Simulation summary

fcc Ca (Fm-3m) was studied in DFT (PBEsol), where its isotropic shear modulus equals 7.79 GPa, its E_iso equals 20.3 GPa, its aggregate Poisson's ratio equals 0.306, its C11 equals 22.8 GPa, its C12 equals 14.9 GPa and its C13 equals 14.9 GPa. Measurements on it find a shear modulus of 8 GPa, a Young's modulus of 19.5 GPa, a Poisson's ratio of 0.31 (fcc, polycrystal), a C11 of 27.8 GPa (inelastic neutron scattering) and a C12 of 18.2 GPa.
HfMo₂ (Fd3̄m, No. 227) was studied in OFR2, where its heat of formation equals -0.15 eV atom⁻¹. As measured, HfMo2 (Fd-3m) has a formation enthalpy of -19.2 kJ/mol (powder, high-temperature direct synthesis calorimetry).
Within PBE0, K₃SbS₄ (Cmc2₁, No. 36) is found to have a heat of formation of -1.00 eV atom⁻¹.
orthorhombic GeSe was studied in PET-MAD (a learned potential that was trained on r2SCAN), at its own relaxed structure and not DFT's, where its heat of formation equals -0.19 eV atom⁻¹. As measured, it has a formation enthalpy of -50.3 kJ/mol, or -0.26066 eV/atom (298.15 K).
Within revPBE+D3, rock-salt LuN is found to have an a of 4.717 angstrom. In experiments on it, a = 4.756 Å (rock salt).
Within revPBE, delta-Ni₂Si is found to have a cell volume per atom of 11.2 Å³ per atom. As measured, it has a volume of 10.92 Å³/atom (diffraction).
BiO(IO₃) (Pca2₁, No. 29) was studied in PBE+D3, where its a equals 5.650 angstrom, its lattice parameter b equals 11.100 angstrom and its unit-cell parameter c equals 5.730 angstrom. As measured, BiO(IO3) (Pca21) has a = 5.658, b = 11.039, c = 5.748 Å (296 K, diffraction, on the paper's own axes).
Within BLYP, Zn₂SiO₄-I is found to have a cell volume per atom of 13.2 Å³ per atom. Experimentally, it has a volume of 12.46 Å³/atom (diffraction).
FeOCl (Pmmn) was studied in r2SCAN+D4 (remark: in its own antiferromagnetic order), where its total magnetic moment per atom equals 0.00 Bohr magnetons per atom.
Within rev-vdW-DF2, AlN (F-43m) is found to have an a of 4.391 angstrom. In the lab, it shows a = 4.38 Å (zincblende, metastable polytype).
Within HSEsol, orthorhombic I (Cmce, No. 64) is found to have a cell volume per atom of 41.1 Å³ per atom. In experiments on it, the volume is 41.15 Å³/atom (100 K, diffraction).
Within DFT (r2SCAN), monazite-type SrSeO₄ is found to have an a of 6.871 angstrom, a lattice parameter b of 7.355 angstrom, a unit-cell parameter c of 8.665 angstrom and an interaxial angle β of 127.03 deg. Experiment gives it b = 7.34 Å (single crystal, single-crystal X-ray diffraction, on the paper's own axes).